With GFN1-xTB (tight binding), we obtain for GeSi7 (Pmm2) (at 2 GPa) an atomic volume of 21.8 Å3/atom. Calculations on In6N5P (No. 156) (under biaxial strain of -0.8% in the (0001) plane) with r²SCAN yield an atomic volume of 16.9 Å3/atom. With MACE-MPA-0 (machine-learned potential), we obtain for Fe2Co2Pd (No. 160) an atomic volume of 12.6 Å3/atom. With RPBE, we obtain for K2OsCl5Br (No. 107) an atomic volume of 31.2 Å3/atom. Experiment gives Sc2O3 (Ia-3) a volume of 11.80 Å³/atom (diffraction). Calculations on Sc2O3 (P-3m1) with MACE-MPA-0 (machine-learned potential) yield an atomic volume of 11.3 Å3/atom. With PBE, we obtain for CaMnTe2 (No. 12) an atomic volume of 28.5 Å3/atom. Experiment gives unstrained Al4C3 (R-3m) a volume of 11.42 Å³/atom (diffraction). Calculations on rhombohedral Al4C3 (under biaxial strain of +3.6% in the (11-20) plane) with PBEsol yield an atomic volume of 12.3 Å3/atom. When TaPd3 (I4/mmm) is measured, the volume is 15.01 Å³/atom (diffraction). With PET-OMat-S (machine-learned potential), we obtain for D022 TaPd3 (No. 139) an atomic volume of 15.6 Å3/atom. With MACE-MPA-0 (machine-learned potential), we obtain for CoPd2NiGe4 (No. 6) (12 GPa) an atomic volume of 13.9 Å3/atom. Calculations on Ni5Au2 (C2/m) with PBE yield an atomic volume of 12.9 Å3/atom. With PBE, we obtain for CdZnO2 (No. 166) an atomic volume of 11.8 Å3/atom. As measured, unstrained TiO2 (P42/mnm) has a volume of 10.41 Å³/atom (diffraction). With PBEsol, we obtain for rutile (TiO2) (under biaxial strain of -3% in the (110) plane) an atomic volume of 9.9 Å3/atom.